Task: estimate the BLYP result for Al2NiCo in #51.
Answer: calculated band gap 0.00 eV

Q: What does BLYP give for a (10-10) slab of Hg2Na (t ≈ 14 Å, outermost Hg atoms replaced with In)?
A: The calculated band gap is 0.00 eV.

Q: What does HSE06@PBE give for an ultrathin sheet of CdCl2 in #166 (3-layer stack)?
A: The calculated band gap is 4.93 eV.
Experimentally, bulk CdCl2 (R-3m) has a band gap of 6.4 eV (single crystal, near-normal-incidence reflectance).

Task: estimate the HSE06 result for Zn6Be2S6TeSe in #6.
Answer: calculated band gap 2.01 eV

Task: estimate the LDA result for an ultrathin sheet of Ga2TeSe in #186 (1 layer thick).
Answer: calculated band gap 1.15 eV
In experiments on GaTe0.5Se0.5 (alloy, monoclinic, C2/m), the band gap is 1.8 eV (nanostructure, photoluminescence).

Q: What does PBEsol give for a (110)-oriented surface of VTiSi4 in #22 (8.1 Å thick layer)?
A: The calculated band gap is 0.00 eV.

Q: What does HSE06@PBE give for a (11-20)-oriented surface of YTlS2 in #166 (4.0 Å thick layer)?
A: The calculated band gap is 3.37 eV.

Task: estimate the PBEsol result for a (11-20)-oriented surface of NbTaLi2O6 in #148 (10.4 Å thick layer) (remark: doubtful: the cells may differ in a second way, such as a distortion that only some of them made, so their differences needn't come from the stated change).
Answer: calculated band gap 3.10 eV